Ta-Al-W compound Ta₄AlW₅ (P4/mmm, no. 123), +1% biaxial strain in the (001) plane; SevenNet-0 (machine-learned potential); volume: 17 Å³/atom
CsLaTe2 (R3m); HSE06 hybrid DFT; volume: 44 Å³/atom
BSe (R-3m); r²SCAN+D3(BJ); volume: 16 Å³/atom
Ta2WB6 (R-3m); PET-OMAD-S (machine-learned potential); volume: 9 Å³/atom
C1 Ge2 (I-4m2, no. 119); DFT-LDA; volume: 15 Å³/atom
palladium monosilicide (P4/nmm, no. 129); MS2; volume: 14 Å³/atom; vs experiment: PdSi (Pnma): volume = 14.51 Å³/atom (diffraction)
TiPt2Ga (P63/mmc); PET-MAD-S 1.6 (machine-learned potential); volume: 16 Å³/atom
barium lead fluoride BaPb₂F₆ (Immm, no. 71), at 2.5 GPa; DFT (PBEsol); volume: 17 Å³/atom
Br5 Cl1 Cs2 In1 Na1 (I4mm, no. 107); DFT (PBEsol); volume: 33 Å³/atom
Li1 P3 Si2 (Imm2, no. 44); PET-MAD-S 1.6 (machine-learned potential); volume: 19 Å³/atom
ZrRuS (F-43m); HSE06 hybrid DFT; volume: 17 Å³/atom
calcium tin telluride CaSnTe₂ (P4/mmm, no. 123), -1.5% biaxial strain in the (001) plane; SOGGA11; volume: 31 Å³/atom
As1 B2 N1 (P-4m2, no. 115), at 2.5 GPa; DFT (PBEsol); volume: 9 Å³/atom
cubic antiperovskite Ca₃SnO, +2.25% biaxial strain in the (110) plane; optPBE-vdW; volume: 23 Å³/atom; vs experiment: unstrained Ca3SnO (Pm-3m): volume = 22.59 Å³/atom (diffraction)
Na2GaF5 (P4/mmm); HSE06 hybrid DFT; volume: 15 Å³/atom
C1 Ge1 Si2 (Fmm2, no. 42); DFT (PBEsol); volume: 16 Å³/atom